DFT (LDA) run on CoSb6Te2 (space group P-62m), at a pressure of 2 GPa finished: lattice constant a = 8.160 Å, lattice constant c = 3.785 Å, density = 7.948 g/cm³, mean distance to the nearest neighbour = 2.850 Å, shortest distance from Te to its first shell of neighbours = 3.236 Å, longest distance from Te to its first shell of neighbours = 3.261 Å
rVV10 run on Bi2Au2PNCl2 (space group R3m), at a pressure of 1.5 GPa finished: lattice constant a = 3.957 Å, lattice constant c = 42.55 Å, density = 8.009 g/cm³, mean distance to the nearest neighbour = 2.503 Å
DFT-PBE run on V2Ti5C2N5 (space group R3m), biaxially strained by -1.5% in the (0001) plane finished: lattice constant a = 2.952 Å, lattice constant c = 51.73 Å, density = 5.555 g/cm³, mean distance to the nearest neighbour = 2.091 Å, shortest distance from N to its first shell of neighbours = 2.078 Å, longest distance from N to its first shell of neighbours = 2.142 Å
DFT-PBE run on SnSiGe2 (space group R3m), biaxially strained by +3% in the (0001) plane finished: lattice constant a = 4.298 Å, lattice constant c = 20.30 Å, density = 4.480 g/cm³, mean distance to the nearest neighbour = 2.519 Å, shortest distance from Ge to its first shell of neighbours = 2.420 Å, longest distance from Ge to its first shell of neighbours = 2.694 Å
DFT (r2SCAN) run on BaCaF4 (space group P4/mmm), +2% biaxial strain in the (001) plane finished: lattice constant a = 4.154 Å, lattice constant c = 5.879 Å, density = 4.147 g/cm³, mean distance to the nearest neighbour = 2.490 Å, shortest distance from F to its first shell of neighbours = 2.462 Å, longest distance from F to its first shell of neighbours = 2.938 Å
DFT-PBEsol run on Cd5SeTe4 (space group I-4) finished: lattice constant a = 10.10 Å, lattice constant c = 6.389 Å, density = 5.866 g/cm³, mean distance to the nearest neighbour = 2.720 Å, shortest distance from Te to its first shell of neighbours = 2.793 Å, longest distance from Te to its first shell of neighbours = 2.804 Å
DFT-PBE run on SnSi2CGe2 (space group Imm2), biaxially strained by +1.2% in the (100) plane finished: lattice constant a = 3.821 Å, lattice constant b = 11.46 Å, lattice constant c = 5.491 Å, density = 4.588 g/cm³, mean distance to the nearest neighbour = 2.147 Å, shortest distance from Sn to its first shell of neighbours = 2.309 Å
DFT-PBEsol run on AlGa3Sb4 (space group P1), Cm ordering, 42% unlike pairs finished: lattice constant a = 4.332 Å, lattice constant b = 7.502 Å, lattice constant c = 7.504 Å, density = 5.223 g/cm³, mean distance to the nearest neighbour = 2.649 Å
DFT-PBE run on Fe7Co (space group Cmmm) finished: lattice constant a = 2.840 Å, lattice constant b = 4.027 Å, lattice constant c = 16.09 Å, density = 8.122 g/cm³, mean distance to the nearest neighbour = 2.456 Å, shortest distance from Co to its first shell of neighbours = 2.453 Å
DFT-PBE run on ZnCdSeTe (space group P3m1), -3% uniaxial deformation along [1-100] finished: lattice constant a = 4.279 Å, lattice constant c = 7.184 Å, density = 5.485 g/cm³, mean distance to the nearest neighbour = 2.568 Å, shortest distance from Se to its first shell of neighbours = 2.483 Å, longest distance from Se to its first shell of neighbours = 2.676 Å
DFT-PBEsol run on SnZrBa2O6 (space group Fm-3m), at a pressure of 8 GPa finished: lattice constant a = 8.177 Å, density = 7.054 g/cm³, mean distance to the nearest neighbour = 2.209 Å, shortest distance from Ba to its first shell of neighbours = 2.891 Å, longest distance from Ba to its first shell of neighbours = 2.891 Å, change in volume = -4.423 %
DFT-PBEsol run on MoGeSi (space group I4mm), biaxially strained by -2.4% in the (110) plane finished: lattice constant a = 3.221 Å, lattice constant c = 7.816 Å, density = 8.057 g/cm³, mean distance to the nearest neighbour = 2.566 Å, shortest distance from Si to its first shell of neighbours = 2.566 Å, longest distance from Si to its first shell of neighbours = 2.676 Å
DFT-PBEsol run on Zn2SSe (space group Pmn2_1) finished: lattice constant a = 3.877 Å, lattice constant b = 6.724 Å, lattice constant c = 6.364 Å, density = 4.841 g/cm³, mean distance to the nearest neighbour = 2.347 Å, shortest distance from Zn to another atom = 2.317 Å
DFT-PBE run on BiLi6KO6 (space group R-3m) finished: lattice constant a = 8.518 Å, lattice constant c = 7.378 Å, density = 4.144 g/cm³, mean distance to the nearest neighbour = 2.058 Å; vs observed: a = 8.416, c = 7.294 Å (experiment)
DFT-PBEsol run on Al2GaScN4 (space group P-42m), biaxially strained by +1.6% in the (001) plane finished: lattice constant a = 4.583 Å, lattice constant c = 4.468 Å, density = 3.974 g/cm³, mean distance to the nearest neighbour = 1.946 Å, shortest distance from N to its first shell of neighbours = 1.922 Å, longest distance from N to its first shell of neighbours = 2.058 Å
rev-vdW-DF2 run on GeSi4C5 (space group R3m) finished: lattice constant a = 2.714 Å, lattice constant c = 50.95 Å, density = 3.756 g/cm³, mean distance to the nearest neighbour = 1.893 Å